| crystal | space group | system | method | result | experiment |
|---|---|---|---|---|---|
| ferroelectric orthorhombic zirconium dioxide | - | +0.5% isotropic strain within the (010) plane | HSE06 | calculated minimum direct energy gap 5.607 eV | unstrained ZrO2 (monoclinic, P21/c): smallest direct gap = 5.3 eV (electron energy loss spectroscopy) |
| HfPbGe2O8 | P2/m | on the lattice of HfSnGe2O8 | r2SCAN | mean nearest-neighbour distance 1.908 Å; mean distance between the lead site and the 6 closest atoms 2.107 Å | - |